InPt$_3$Sb in P$\bar{6}$m2 (on the lattice of Ni3InSb) was studied in WC, where its calculated E$_g$ equals 0.00 eV.
Within PBEsol, CV$_2$Zr in Cmcm (remark: without LO-TO splitting) is found to have a top zone-centre optical mode of 510 cm⁻¹.
Within BEEF-vdW, tungstenite (tungsten disulfide) in P6$_3$/mmc (+1.12% shear strain between [11-20] and [0001]) (remark: without LO-TO splitting) is found to have a top zone-centre optical mode of 426 cm⁻¹. Experimentally, WS2 (P63/mmc) has a highest zone-centre phonon of 438 cm⁻¹ (at 300 K, by infrared reflectance, on a pressed pellet).
Within PBEsol, Ba2AgCuTe2F2 in P-4m2 is found to have a formation energy per atom of -1.94 eV per atom.